How well do first-principles methods describe NdNiB5O10 (P21/c)?

Volume: calculated: r²SCAN+U 9.13 Å³/atom; r2SCAN 9.11 Å³/atom | lab: 9.06 Å³/atom (diffraction)